Computed values

When NbW in Cmme is calculated with r²SCAN+D3(BJ), the volume is 16.6 Å³ per atom. When BaPdSn3 in Fmm2 is calculated with PBEsol, the volume is 26.5 Å³ per atom. We ran r2SCAN on CaRh2GaSi in I4mm and found that its volume is 17.4 Å³ per atom. We ran HISS on Y4Cu3AgSn2 in Cm and found that its volume is 22.2 Å³ per atom. When tetragonal CaMgIn in P4/nmm (P = 4 GPa) is calculated with r²SCAN+SOC, the volume is 25.5 Å³ per atom. We ran r²SCAN+D3(BJ) on monoclinic HfSnS₂Se₂ in Cm and found that its volume is 24.6 Å³ per atom. When tetragonal In₃Sc₂Os in P4/mmm is calculated with rev-vdW-DF2, the volume is 22.3 Å³ per atom. When monoclinic SrGa₄O₇ in C2/c (+0.8% uniaxial deformation along [001]) is calculated with PBEsol, the volume is 14.3 Å³ per atom. In experiments on unstrained SrGa4O7 (C2/c), the volume is 14.11 Å³/atom (diffraction). We ran PBEsol on rhombohedral Ga₃AlP₂Sb₂ in R3m and found that its volume is 24.3 Å³ per atom. We ran r2SCAN on tetragonal LaTi₂CoPd in I4mm and found that its volume is 19.1 Å³ per atom. We ran r²SCAN+SOC on orthorhombic Ti₃Mo₅ in Cmmm and found that its volume is 15.6 Å³ per atom. We ran PET-OMAD-S (machine-learned potential) on InGa2Al3As4Sb2 in Cm (-3% uniaxial strain along [100]) and found that its volume is 25.3 Å³ per atom. When RbMgH2F in P4/mmm is calculated with LDA, the volume is 12.7 Å³ per atom. When tetragonal VPd₂Pt in P4/mmm is calculated with HSE06, the volume is 14.7 Å³ per atom. We ran r²SCAN+rVV10 on tetragonal FrCs₄HBr₄ in I4/m (+3% uniaxial deformation along [100]) and found that its volume is 45.7 Å³ per atom. We ran PBEsol on trigonal Ga₄In₂PSb₅ in P3m1 (+1.2% equibiaxial strain in (11-20)) and found that its volume is 29.6 Å³ per atom. We ran LDA on tetragonal ZrPtAg in I4mm and found that its volume is 17.3 Å³ per atom. When tetragonal Sc₃HfCu₂ in P4/mmm is calculated with LDA, the volume is 17.6 Å³ per atom. We ran PBEsol on rhombohedral CaZrN₂ in R-3m (P = 4 GPa) and found that its volume is 12.7 Å³ per atom. When rhombohedral HfSn₂S₆ in R-3 (P = 2 GPa) is calculated with r²SCAN+D3(BJ)-ATM, the volume is 21.9 Å³ per atom. When Li2ZnBr3Cl in Cm is calculated with PBEsol, the volume is 25.6 Å³ per atom. We ran r2SCAN on hexagonal Ga₂S₃ and found that its volume is 22.0 Å³ per atom. In experiments on Ga2S3 (Cc), the volume is 21.34 Å³/atom (294 K, diffraction). We ran B3LYP on plattnerite (PbO₂) (-0.75% uniaxial deformation along [100]) and found that its volume is 14.4 Å³ per atom. When unstrained PbO2 (P42/mnm) is measured, the volume is 13.87 Å³/atom (diffraction). We ran PET-OMat-S+D3(BJ) (machine-learned potential) on Sb3ScSe2S2Te2 in Cm and found that its volume is 26.3 Å³ per atom.